Formula & Space group & Case & Theory & Remark & Energy of formation [eV per atom] & lab value \\
\hline
VWS3Se & No. 156 & - & r2SCAN+rVV10 & doubtful: it includes the strain energy of another functional's geometry & -0.94 & - \\
TaMo2ReS8 & Pmm2 & - & r2SCAN+D3(BJ) & - & -1.06 & - \\
wurtzite AlP & - & - & LAK & - & -0.75 & AlP (F-43m): formation enthalpy -0.863 eV/atom (298 K) \\
LaSb2 & No. 64 & - & PBE+D3(BJ) & - & -0.90 & formation enthalpy -276 kJ/mol (300 K, direct-reaction isoperibol calorimetry) \\
Zn2SeS & P3m1 & P3m1 order with 38% unlike pairs & DFT-PBEsol & - & -0.73 & - \\
tetragonal SrHfO3 & I4/mcm & - & DFT (LDA) & doubtful: it includes the strain energy of another functional's geometry & -3.81 & SrHfO3 (Pnma): formation enthalpy -426.26 kcal/mol (298 K) \\
Sn2Si3CGe4 & No. 160 & - & PET-OMAD-S (machine-learned potential) & - & 0.26 & - \\
Na2CdSnS4 & I-42m & - & MACE-MPA-0 (machine-learned potential) & - & -0.74 & - \\
MgSnN2 & No. 160 & - & DFT-r2SCAN & doubtful: it includes the strain energy of another functional's geometry & -0.35 & - \\
MgSc2Si2O8 & No. 165 & - & MACE-MPA-0 (machine-learned potential) & - & -3.16 & - \\
BiPd & P21/c & - & DFT-PBEsol & - & -0.28 & - \\
In2AlSb3 & No. 156 & - & DFT-PBEsol & - & -0.07 & - \\